CdZnW2O8 (P2) | TPSS (remark: doubtful) | hole effective mass mh* harmonically averaged over directions 1.062 m_0
Ru4RhCo3 intermetallic (Pmm2, no. 25), -2% (001) biaxial strain | DFT-PBEsol (remark: doubtful) | energy relative to the unstrained structure 18.71 meV/atom
TiMoCoAl (Pmmm), -1.5% biaxial strain in the (010) plane | DFT-PBE | volume 13.8 Å^3/atom
TiTaW intermetallic (Imma, no. 74) | DFT-PBEsol | cell parameter a 5.148 Å | b lattice parameter 5.268 Å | lattice parameter c 7.363 Å | crystallographic density Dx 13.73 g/cm³ | average nearest-neighbor distance 2.737 Å | shortest Ta–neighbor distance in the first coordination shell 3.034 Å
barium iron telluride (Ba2FeTe3) (P-6, no. 174) | DFT-PBEsol | volume 47.6 Å^3/atom
scandium aluminum carbide (ScAl3C3) (P63/mmc, no. 194), +2.25% (0001) biaxial strain | PET-OMAD-S (machine-learned potential) | energy relative to the unstrained structure 14.96 meV/atom | average in-plane stress (tensile positive) 8.822 GPa
K3Cl2Br (I4/mmm), +3% uniaxial strain along [110] | DFT-PBEsol | frequency of the lowest Γ-point optical mode (negative values denote imaginary frequencies) 39.41 cm⁻¹
MnFe2 intermetallic (Fmmm, no. 69), -4.5% (001) biaxial strain, out-of-plane dimension fixed | DFT-PBEsol | net magnetization 1.49 μB per atom
TlSe-type InTlTe2 | DFT-PBEsol | crystallographic density Dx 8.085 g/cm³ | average nearest-neighbor distance 3.082 Å | cell parameter a 8.028 Å | lattice parameter c 7.321 Å | average nearest-neighbor distance at the 4-coordinate Tl site 2.972 Å; vs observed: a = 8.48, c = 7.189 Å (tetragonal TlSe-type (B37), powder, X-ray diffraction)
indium bismuth fluoride (InBiF4) (Cmmm, no. 65) | RPBE | frequency of the lowest Γ-point optical mode (negative values denote imaginary frequencies) -45.03 cm⁻¹
demicheleite-(Br) (BiSBr) (Pnma) | PBE0@PBE | theoretical direct band gap 3.417 eV; vs observed: BiSBr (Pnma): smallest direct gap = 1.97 eV (nanostructure, diffuse reflectance)
ordered W0.5Mo0.5 (C2/m, no. 12), +1.5% [010] uniaxial strain | EAM (force field) | energy relative to the unstrained structure 3.944 meV/atom | σ_uniaxial (tensile > 0) 5.340 GPa
As1 Br1 In1 Tl1 (Fmmm, no. 69), -2% (100) biaxial strain | rVV10 (remark: doubtful: it includes the strain energy of another functional's geometry) | energy relative to the unstrained structure 13.28 meV/atom
BaZrNi10 (P6/mmm), -2% biaxial strain in the (0001) plane | CHGNet 0.3.0 (machine-learned potential) | energy relative to the unstrained structure 8.557 meV/atom | average in-plane stress (tensile positive) -5.240 GPa
tin carbide (SnC7) (P-43m, no. 215) | DFT (LDA) | c44 238.2 GPa | Poisson's ratio (Voigt–Reuss–Hill average) 0.207 | Vickers hardness (empirical model) 33.04 GPa | longitudinal wave speed cL in a polycrystal 10.46 km/s | transverse acoustic velocity vT in polycrystalline form 6.355 km/s | Debye temperature derived from elastic moduli 1055 K
CoCu intermetallic (Cmmm, no. 65) | DFT-PBE | volume 11.6 Å^3/atom
zinc tin oxide (ZnSnO3) (R3c, no. 161), +3% (0001) biaxial strain | DFT-PBE (remark: without LO-TO splitting) | highest Γ-point phonon frequency 603 cm⁻¹
tantalum niobium nitride (TaNbN) (P3m1, no. 156) | PET-OMAD-S (machine-learned potential) | frequency of the lowest Γ-point optical mode (negative values denote imaginary frequencies) 103.2 cm⁻¹
zinc-blende CdS (F-43m, no. 216) | PBE+D3(BJ) | Poisson's ratio (Voigt–Reuss–Hill average) 0.378 | longitudinal wave speed cL in a polycrystal 4.111 km/s | transverse acoustic velocity vT in polycrystalline form 1.821 km/s | Debye temperature derived from elastic moduli 208.9 K; vs observed: CdS (P63mc): Debye temperature = 219 K; CdS (hexagonal, P63mc): Poisson's ratio = 0.38 (293 K, polycrystal average from single-crystal data); CdS (hexagonal, point group 6mm, P63mc): longitudinal speed of sound = 4500 m/s (single crystal, extensional mode); CdS (wurtzite, P63mc): transverse speed of sound = 1.84 km/s
AgGaSeTe, sheet, on the lattice of InGaSeTe | rSCAN | average DOS within approximately ±0.2 eV of the Fermi level 0.632 states/eV per atom
Ba2FeSnO6 (Fm-3m) | DFT-PBE | enthalpy of formation -2.06 eV atom⁻¹
zinc cobalt carbide (ZnCo3C) (Pm-3m, no. 221) | DFT-PBEsol | volume 10.0 Å^3/atom
MnFePtCo5 intermetallic (Pmmm, no. 47), +2% [010] uniaxial strain | SCAN | average DOS within approximately ±0.2 eV of the Fermi level 0.567 states/eV per atom | spin polarization around the Fermi energy -47.57 % | largest single-site spin moment (m_max) 3.647 μB
AuCu9Ga2 intermetallic (P3m1, no. 156), -0.8% (0001) biaxial strain | DFT-PBE | energy relative to the unstrained structure 1.142 meV/atom | average in-plane stress (tensile positive) -1.446 GPa